First-principles data

revPBE run on alpha-wolfram finished: DOS near E_F (about ±0.2 eV) = 0.445 states/eV per atom, mean magnitude of the group velocity on the Fermi surface = 7.871 10⁵ m/s
r2SCAN run on TiSi (Cmmm), (010) surface, 12.3 Å film finished: mean nearest-neighbour distance = 2.639 Å, distance between the top and bottom atomic planes of the slab = 10.53 Å, minimum distance between any two atoms = 2.638 Å
PBEsol run on WHfSTe3, sheet finished: DOS near E_F (about ±0.4 eV) = 0.523 states/eV per atom
HSE06@PBE run on Al4 As1 P2 Sb1 (No. 8), (010) face, t_film = 8.1 Å finished: calculated smallest direct gap = 1.994 eV
LDA run on Ge1 Mg1 O4 Sn2 (No. 6) finished: directionally averaged hole effective mass (harmonic mean) = 0.932 mₑ
PBEsol run on alpha-strontium disilicide, As at the Si position, substituted fraction x = 1/16 finished: substitution energy E_sub = -0.09 eV
LDA run on orthorhombic platinum monosilicide, (100) face, t_film = 11.2 Å finished: calculated bandgap energy = 0.00 eV [observed: bulk PtSi (B31, Pnma): band gap 0 eV (a metal, no gap)]
PBEsol run on Si2 Ti1 Zr1 (No. 26), neutral Ti on the Zr site, 32 atoms/cell finished: average outward movement of the atoms coordinating the defect site = -0.051 Å, largest host-atom relaxation distance = 0.075 Å
PBEsol run on Pa3 Sb4 (No. 220), neutral Pa self-interstitial, 28-site supercell, μ_Sb at the Sb-rich limit finished: formation energy = 4.85 eV
r2SCAN run on Ge1 Sn1 (No. 166) (remark: doubtful) finished: DOS near E_F (about ±0.2 eV) = 0.016 states/eV per atom
PBE run on As1 In5 P4 (No. 119), Cd at the In position (site 2 of 3), Cd doping level: 20% finished: calculated width of the largest electronic gap close to E_F = 0.224 eV, calculated highest occupied to lowest unoccupied eigenvalue gap = 0.000 eV
PBE run on Na2 Te4 Zn3 (No. 215), neutral Na vacancy (site 2 of 2), 36-site supercell, all Δμ = 0 relative to the elemental phases (remark: doubtful: it includes the strain energy of another functional's geometry) finished: formation energy = 0.75 eV
r2SCAN run on face-centered cubic platinum finished: polycrystalline longitudinal sound velocity = 4.038 km s⁻¹, shear sound speed (polycrystalline) = 1.576 km s⁻¹, Θ_D (elastic) = 214.2 K [observed: longitudinal speed of sound 4075 m/s (fcc), transverse speed of sound 1.67 km/s (298 K), Debye temperature 225 K (fcc, 298 K)]
revPBE run on NiH (Fm-3m), (110) surface, 10.5 Å film finished: surface energy per unit area = 1.59 J m⁻²
optB88-vdW run on sodium bismuth disulfide (No. 166), (11-20) face, t_film = 8.1 Å finished: electron affinity χ = 3.14 eV
PBEsol run on Y2ScAlN4 (R3m), (11-20) surface, 6.5 Å film finished: ionisation energy = 3.25 eV
HSE06@PBE run on yttrium orthoniobate (No. 44), (010) face, t_film = 6.6 Å finished: calculated bandgap energy = 5.57 eV [observed: bulk YNbO4 (monoclinic fergusonite, C2/c): band gap 4.55 eV (powder, UV-vis diffuse reflectance)]
LDA run on tsumoite (bismuth monotelluride), I at the Te position (site 3 of 3), substituted fraction x = 1/18 (remark: doubtful: it includes the strain energy of another functional's geometry) finished: substitution energy E_sub = -0.13 eV
PBEsol run on Nb1 O6 Sr2 Ti1 (No. 87), Y at the Sr position, Y doping level: 12.5% finished: length of lattice vector a = 5.546 Å, unit-cell parameter c = 7.956 Å, ⟨d_NN⟩ (dopant site, 12-fold coordination) = 2.714 Å, relative variation of the volume per atom = -0.842 %
optB88-vdW run on Se1 Te3 W2 (No. 6) finished: DOS near E_F (about ±0.4 eV) = 0.267 states/eV per atom
PBE run on Hf2GeSiO8 (I-4), neutral O interstitial, 24-atom cell, from the pure elements (remark: doubtful: it includes the strain energy of another functional's geometry) finished: formation energy = 2.94 eV
LDA run on W2Mo2S3Se5 (P3m1), neutral Mo-on-W antisite (site 1 of 2), 36-atom cell, from the pure elements (remark: doubtful: it includes the strain energy of another functional's geometry) finished: formation energy = -0.31 eV
PBE run on hafnium zirconate (No. 119) finished: calculated smallest direct gap = 4.331 eV
r2SCAN run on zirconium orthogermanate (No. 88) finished: volume = 10.6 Å^3/atom [observed: volume 10.41 Å³/atom (diffraction)]